r2SCAN+rVV10 gives AcBiFe2O6 in No. 8 a density of 8.51 g/cm³, an energy above competing phases of 5 meV/atom and a cohesive energy of 5.53 eV/atom. r2SCAN+U gives AgCuNiF6 in No. 7 a density of 5.12 g/cm³ and a states at Fermi level of 0.109 per eV per atom. In experiments on K2CO3 (P21/c), the density is 2.43 g/cm³ (298 K). r²SCAN predicts that K2CO3 in No. 42 has a density of 2.04 g/cm³, an energy above competing phases of 49 meV/atom and a cohesive energy of 4.84 eV/atom. r2SCAN+U predicts that Mn5F6 in R-3m has a net moment of 0.45 μB/atom. r²SCAN predicts that Rh2Au6Ga3 in No. 71 (spin-unpolarized) has a bulk modulus of 156 GPa. r2SCAN with independent particles and HSE06's gap gives RbZn4As3 in No. 123 (gap: HSE06, wavelength: 589, thickness: 500) an electronic permittivity by independent particles of 10.12. r²SCAN gives LiRhSi in No. 129 a density of 4.74 g/cm³, a cohesive energy of 4.59 eV/atom and a states at Fermi level of 0.194 per eV per atom. HSE gives SrZr2N2I4 in P21/m a calculated least direct gap of 2.15 eV. r²SCAN predicts that KAgS in No. 62 has a net moment of 0.00 μB/atom. HSE gives ScSb2S4I in P21/m a calculated band gap of 1.94 eV. GGA-PBE gives Hf2MoRe3 in P63/mmc a shear modulus of 66 GPa and a Young's modulus of 181 GPa. Measurements on Tl2O3 (avicennite, Ia-3) find a band gap of 1.6 eV. r²SCAN gives Tl2O3 in P21 a calculated band gap of 0.00 eV. r2SCAN+rVV10 predicts that CsCuZrSe3 in No. 63 has a density of 5.51 g/cm³, an energy above competing phases of -89 meV/atom and a cohesive energy of 4.52 eV/atom. When K2MnSe2 (Ibam) is measured, the volume is 30.44 Å³/atom (diffraction). r²SCAN gives K2MnSe2 in No. 72 a volume of 30.1 Å³/atom. When SrGeOS2 (P212121) is measured, the band gap is 3.9 eV (298 K, UV-vis diffuse reflectance). HSE predicts that SrGeOS2 in No. 19 has a calculated band gap of 4.16 eV. r²SCAN gives KBaLaI6 in No. 43 a volume of 57.5 Å³/atom. r²SCAN gives TaV3Re4 in No. 229 a net moment of 0.00 μB/atom. HSE predicts that ordered Cs0.75Li0.25Pb in No. 59 has a calculated band gap of 0.90 eV. r2SCAN+rVV10 gives AgAuS in No. 63 an energy of formation of -0.09 eV/atom. r²SCAN predicts that SrBiRuO6 in P-31m has an energy above competing phases of 40 meV/atom and a cohesive energy of 4.60 eV/atom. r²SCAN gives NaSrIrH6 in No. 216 an energy of formation of -0.66 eV/atom. As measured, ZrO2 (P21/c) has a cohesive energy of 7.59 eV per atom (atomization enthalpy at 298 K, from measured heats, thermochemical cycle). diffusion Monte Carlo on cohesion (with LDA's fixed nodes) predicts that monoclinic ZrO2 has a cohesive energy by diffusion Monte Carlo of 7.62 eV per atom. GGA-PBE predicts that GdPt9 in No. 65 has a net moment of 0.00 μB/atom. the free ion's multiplets predicts that YbNiAl2 in No. 63 has a free f ion's effective moment at 300 K of 4.5 μB.